Simulation summary

With DFT (PBEsol), we obtain for CsRbSb2O5 in P1 a volume of 20.4 Å³/atom.
Calculations on TiRhPtCu in Pmmm (at 4.5 GPa) with r2SCAN+D3(BJ)-ATM yield a volume of 13.5 Å³/atom.
Calculations on Cs6TeSO8F2 in F-43m (+1.5% biaxial strain in the (111) plane) with hybrid DFT (HSE06) yield a volume of 25.8 Å³/atom.
Calculations on AgBC4N4 in P-43m (+0.8% biaxial strain in the (001) plane) with DFT-LDA yield a volume of 17.9 Å³/atom.
With DFT (PBEsol), we obtain for MgCd2ZnTe4 in R3m a volume of 32.4 Å³/atom.
Calculations on NaBaAgSnS4 in I-4 with PET-OMat-S (machine-learned potential) yield a volume of 26.5 Å³/atom.
In the lab, unstrained AgAlO2 (P63/mmc) shows a volume of 11.09 Å³/atom (diffraction). With TPSS, we obtain for 2H delafossite AgAlO2 (+1.2% biaxial strain in the (11-20) plane) a volume of 11.4 Å³/atom.
Calculations on Ni4Mo3WSe16 in C2 with BEEF-vdW yield a volume of 20.0 Å³/atom.
Calculations on B2 CoAl in Pm-3m with r2SCAN-L yield a volume of 11.3 Å³/atom.
In the lab, unstrained BaSi2 (P-3m1) shows a volume of 25.20 Å³/atom (diffraction). With vdW-DF-C09, we obtain for trigonal BaSi2 in P-3m1 (-0.8% uniaxial strain along [11-20]) a volume of 25.0 Å³/atom.
Calculations on In3Te4 in R-3m with r2SCAN+D3(BJ) yield a volume of 31.0 Å³/atom.
In experiments on unstrained Ni2CuSn (Fm-3m), the volume is 13.05 Å³/atom (diffraction). Calculations on Ni2CuSn in Fm-3m (+3% uniaxial strain along [110]) with SOGGA11 yield a volume of 14.3 Å³/atom.
With DFT (PBEsol), we obtain for Hf2ZrTiO8 in Pm (+1% uniaxial strain along [001]) a volume of 19.6 Å³/atom.
With DFT (PBEsol), we obtain for Sc4AuAg2Cd in R-3m a volume of 19.7 Å³/atom.
With SevenNet-0 (machine-learned potential), we obtain for Ge7Si in P-4m2 a volume of 23.2 Å³/atom.
With PET-MAD-S 1.6 (machine-learned potential), we obtain for NaAuSe in P63/mmc a volume of 23.0 Å³/atom.
Calculations on LaNd2SnO in P4/mmm (-2% biaxial strain in the (001) plane) with DFT (PBEsol) yield a volume of 22.9 Å³/atom.
With DFT (PBEsol), we obtain for Rh6SnPb in C2/m (Cmmm order) a volume of 15.2 Å³/atom.
Calculations on ThTlLiSe3 in Cmcm with DFT (PBEsol) yield a volume of 27.1 Å³/atom.
With MACE-MPA-0 (machine-learned potential), we obtain for PtGa2SnO6 in R3 a volume of 11.6 Å³/atom.
Calculations on ScAuP2Se6 in P-31c with rev-vdW-DF2 yield a volume of 24.0 Å³/atom.
With DFT (PBEsol), we obtain for Pb2Hg3SeTe4 in Immm a volume of 28.7 Å³/atom.
With SevenNet-0 (machine-learned potential), we obtain for Ti2V3Cu in R-3m a volume of 14.5 Å³/atom.
In the lab, unstrained CCl3F3Si (C2/m) shows a volume of 21.24 Å³/atom (diffraction). Calculations on CCl3F3Si in C2/m (+0.8% uniaxial strain along [100]) with r2SCAN+D3(BJ) yield a volume of 20.8 Å³/atom.
Calculations on ZrPt2Mg in P42/mmc with r2SCAN+SOC yield a volume of 17.4 Å³/atom.
With hybrid DFT (HSE06), we obtain for Zr2CoNi3Ge3 in Amm2 a volume of 14.1 Å³/atom.
Calculations on CaCdZnSe3 in Imm2 with PET-OMAD-S (machine-learned potential) yield a volume of 27.9 Å³/atom.
With PET-OMat-S (machine-learned potential), we obtain for V3FeAl2C2 in P3m1 a volume of 11.7 Å³/atom.
Calculations on Ag2Au in P-3m1 with r2SCAN-L yield a volume of 17.8 Å³/atom.
In the lab, C4OS5 (Pc) shows a volume of 18.66 Å³/atom (294 K, diffraction). With r2SCAN+D3(BJ), we obtain for C4OS5 in Pc a volume of 18.0 Å³/atom.
With rVV10, we obtain for NbSn4S6Se4 in P3m1 a volume of 24.2 Å³/atom.
Calculations on Zr2IrPd3Si4 in P-4m2 with SG4 yield a volume of 15.6 Å³/atom.